{"formula": "InNiSb", "sg": "F-43m", "xc": "HSE06", "average volume per atom [A^3/atom]": 19.9}
{"formula": "Fe2CoSi", "sg": "I-4m2", "xc": "r2SCAN", "average volume per atom [A^3/atom]": 10.8}
{"formula": "tin silicide (SnSi3)", "sg": "No. 44", "case": "-1.6% [001] uniaxial strain", "xc": "r2SCAN+rVV10", "average volume per atom [A^3/atom]": 23.0}
{"formula": "InGaPSb", "sg": "No. 31", "xc": "PET-OMat-S (machine-learned potential)", "average volume per atom [A^3/atom]": 27.8}
{"formula": "ScLa2Y intermetallic", "sg": "No. 123", "xc": "r2SCAN", "average volume per atom [A^3/atom]": 33.4}
{"formula": "CdB2PbO6", "sg": "No. 148", "case": "+1.2% biaxial strain parallel to (10-10)", "xc": "PET-OMat-S (machine-learned potential)", "average volume per atom [A^3/atom]": 12.0}
{"formula": "ceria (CeO2)", "sg": "Fm-3m", "case": "-4.5% biaxial strain in the (110) plane", "xc": "SevenNet-l3i5 (machine-learned potential)", "average volume per atom [A^3/atom]": 13.0, "experimental value": "unstrained CeO2 (Fm-3m): volume 13.20 Å³/atom (diffraction)"}
{"formula": "Ga3Al3P4As2", "sg": "No. 156", "xc": "PET-OMat-S (machine-learned potential)", "average volume per atom [A^3/atom]": 21.8}
{"formula": "Pb4SSe2Te", "sg": "P4/mmm", "case": "-1% biaxial strain in the (001) plane", "xc": "PET-MAD-S 1.6 (machine-learned potential)", "average volume per atom [A^3/atom]": 29.8}
{"formula": "LaSb2O4Br", "sg": "P4/mmm", "xc": "vdW-DF-cx", "average volume per atom [A^3/atom]": 17.2}
{"formula": "AgAu5Ga2 intermetallic", "sg": "No. 139", "xc": "HISS", "remark": "doubtful: it relaxed to a cell whose proportions differ from the given one's by over 8%", "average volume per atom [A^3/atom]": 17.1}
{"formula": "BaSI", "sg": "No. 71", "xc": "PET-MAD-S 1.6 (machine-learned potential)", "average volume per atom [A^3/atom]": 40.0}
{"formula": "NiPd intermetallic", "sg": "No. 166", "xc": "HSE06", "remark": "doubtful", "average volume per atom [A^3/atom]": 13.7}
{"formula": "Zr2TiSe3H3I3", "sg": "No. 8", "xc": "HSE06+D3", "average volume per atom [A^3/atom]": 19.9}
{"formula": "tantalum niobium nitride (TaNb4N5)", "sg": "No. 187", "xc": "mBEEF", "average volume per atom [A^3/atom]": 10.7}
{"formula": "Hg2Mg2STe2Se", "sg": "No. 38", "xc": "PET-OMat-S (machine-learned potential)", "average volume per atom [A^3/atom]": 31.0}
{"formula": "NaAsS2", "sg": "C2/c", "xc": "N12", "average volume per atom [A^3/atom]": 22.1, "experimental value": "NaAsS2 (P21/c): volume 23.00 Å³/atom (diffraction)"}
{"formula": "AlBN2", "sg": "Pmn21", "xc": "PET-OMAD-S (machine-learned potential)", "average volume per atom [A^3/atom]": 8.0}
{"formula": "Y4FeRuNi2", "sg": "I4/mmm", "xc": "r2SCAN+rVV10", "average volume per atom [A^3/atom]": 18.8}
{"formula": "SrAuAs", "sg": "P63/mmc", "xc": "r2SCAN-L", "average volume per atom [A^3/atom]": 25.1}
{"formula": "magnesium potassium zinc fluoride (MgK2ZnF6)", "sg": "No. 225", "xc": "PBEsol+D3(BJ)", "average volume per atom [A^3/atom]": 12.7}
{"formula": "Pd4InGaAl4 intermetallic", "sg": "No. 12", "case": "-1% [001] uniaxial strain", "xc": "PBEsol", "average volume per atom [A^3/atom]": 16.5}
{"formula": "lithium lutetium sulfide (LiLuS2)", "sg": "No. 141", "xc": "PBEsol", "average volume per atom [A^3/atom]": 18.8}
{"formula": "Pb5HgSe4Te2", "sg": "No. 187", "xc": "SevenNet-0 (machine-learned potential)", "average volume per atom [A^3/atom]": 38.6}
{"formula": "SrZrPd2 intermetallic", "sg": "No. 123", "xc": "SevenNet-l3i5 (machine-learned potential)", "average volume per atom [A^3/atom]": 22.4}
{"formula": "TlSeO3F", "sg": "P21/m", "xc": "r2SCAN", "average volume per atom [A^3/atom]": 16.2}
{"formula": "CuGa2PSe2", "sg": "No. 119", "xc": "r2SCAN", "average volume per atom [A^3/atom]": 21.3}
{"formula": "2H-WS2", "sg": "No. 194", "case": "+2% [1-100] uniaxial strain", "xc": "optB86b-vdW", "average volume per atom [A^3/atom]": 18.2, "experimental value": "unstrained WS2 (P63/mmc): volume 17.68 Å³/atom (diffraction)"}
{"formula": "NaRbK2OI2", "sg": "No. 107", "xc": "r2SCAN", "average volume per atom [A^3/atom]": 34.3}
{"formula": "MnPt3Ga2 intermetallic", "sg": "No. 164", "xc": "OFR2", "remark": "not the ground state", "average volume per atom [A^3/atom]": 14.7}
{"formula": "rubidium yttrium thallium sulfide (RbY2TlS4)", "sg": "No. 187", "xc": "PBEsol+SOC", "average volume per atom [A^3/atom]": 25.6}
{"formula": "ZrTiAgCu", "sg": "P4mm", "xc": "PET-OMat-S (machine-learned potential)", "average volume per atom [A^3/atom]": 17.3}